[DFT-r2SCAN] Ni9Sr2Ge [Cmmm, orthorhombic]: shear modulus = 59 GPa, Young's modulus = 152 GPa
[DFT-r2SCAN] WTa3Ti2 [P-1, triclinic]: shear modulus = 68 GPa, Young's modulus = 182 GPa
[DFT-r2SCAN] Cs2Te2 [Pbam, orthorhombic]: shear modulus = 8 GPa, Young's modulus = 20 GPa
[DFT-r2SCAN] double perovskite CuSr2TeO6: shear modulus = 55 GPa, Young's modulus = 145 GPa
[r2SCAN+U] Ni2K2TeO6 [C2/m, monoclinic]: shear modulus = 47 GPa, Young's modulus = 120 GPa
[DFT-r2SCAN] kononovite (NaMgSO4F): shear modulus = 40 GPa, Young's modulus = 99 GPa
[r2SCAN+rVV10] Sr8As5Br [I-4, tetragonal]: shear modulus = 25 GPa, Young's modulus = 61 GPa
[DFT-r2SCAN] Ti3SiC [Pm-3m, cubic]: shear modulus = 42 GPa, Young's modulus = 116 GPa
[r2SCAN+U] FeNiLiO4 [C2/c, monoclinic]: shear modulus = 56 GPa, Young's modulus = 147 GPa
[DFT-r2SCAN] Co4Fe5Ge [C2/m, monoclinic]: shear modulus = 109 GPa, Young's modulus = 274 GPa
[r2SCAN+rVV10] CsSb [P2_12_12_1, orthorhombic]: shear modulus = 5 GPa, Young's modulus = 14 GPa
[r2SCAN+U] Ta2CoMg2O8 [C2/c, monoclinic]: shear modulus = 70 GPa, Young's modulus = 183 GPa
[r2SCAN+rVV10] Zn4CdTe4S [I-4, tetragonal]: shear modulus = 24 GPa, Young's modulus = 62 GPa
[r2SCAN+rVV10] Hf2Te3 [R-3, rhombohedral]: shear modulus = 40 GPa, Young's modulus = 99 GPa
[r2SCAN+rVV10] RuMg3Er2 [P4/mmm, tetragonal]: shear modulus = 34 GPa, Young's modulus = 86 GPa
[DFT-r2SCAN] In9Rh4Y11 [Cmmm, orthorhombic]: shear modulus = 37 GPa, Young's modulus = 96 GPa
[DFT-r2SCAN] PdTe [P4_2/m, tetragonal]: shear modulus = 16 GPa, Young's modulus = 45 GPa
[r2SCAN+rVV10] MoIn7Hg16Ag8Se32 [P1, triclinic]: shear modulus = 11 GPa, Young's modulus = 30 GPa
[r2SCAN+U] CaCo3(P2O7)2 [P21/c]: shear modulus = 51 GPa, Young's modulus = 132 GPa
[DFT-r2SCAN] NbEuNdBaO6 [P-1, triclinic]: shear modulus = 61 GPa, Young's modulus = 158 GPa
[DFT-r2SCAN] GaAu2Pd5 [I4/mmm, tetragonal]: shear modulus = 37 GPa, Young's modulus = 104 GPa
[DFT-r2SCAN] Nb7NiBa8O28 [Cm, monoclinic]: shear modulus = 13 GPa, Young's modulus = 37 GPa
[DFT-PBEsol] α-Ga2O3 [R-3c]: shear modulus = 96 GPa, Young's modulus = 251 GPa [expt.: Ga2O3 (R-3c): Young's modulus 283.4 GPa (film, (0001) face, nanoindentation); Ga2O3 (β, C2/m): shear modulus 88 GPa (298 K, Voigt average of measured single-crystal stiffnesses)]
[r2SCAN+D4] LiSbO2 [C2/c]: shear modulus = 22 GPa, Young's modulus = 54 GPa